Simulation summary

formula; symmetry; case; theory; calculated electronic band gap [eV]; observed
P2Se; #11; -; HSE06+D3(BJ); 0.52; -
AuPtRhLu; #47; with the lattice vectors of ScRhPtAu; vdW-DF-cx; 0.00; -
ScCsSe2; #166; -; evGW0@r2SCAN; 3.00; -
HfSnO4; Pmmm; -; r2SCAN0; 5.00; -
Al4AuRh3; #123; -; HISS+SOC; 0.00; -
Cu2Ni3La; #191; biaxial ε_∥ = -1.2%, (0001) plane; r2SCAN+SOC; 0.00; unstrained Cu2Ni3La (Haucke compound, P6/mmm): band gap = 0 eV (a metal, no gap)
chalcopyrite CuBS2; -; -; HSE06; 2.79; band gap = 3.61 eV (powder, UV-Vis diffuse reflectance)
PdV; #51; -; rev-vdW-DF2; 0.00; -
zinc-blende mercuric telluride; -; uniaxial strain ∥ [111]: +2%; MN15; 0.92; unstrained HgTe (F-43m): band gap = 0 eV (a semimetal, at an unstated temperature)
ordered Ge0.5Sn0.5S0.75Te0.25; #38; -; r2SCANh; 1.01; -
Ta2ZrSiC2; #186; -; HISS; 0.00; -
W2MoRu; Fm-3m; on the lattice of Nb2MoRu; vdW-DF-C09; 0.00; -
BaSiF; #166; -; HSE06; 0.38; -
AlTl2H5; #123; -; HSE06; 1.49; -
CaGa2Se4; I422; -; optB88-vdW; 1.51; -
Hf2CrIn; P4/mmm; -; r²SCAN; 0.00; -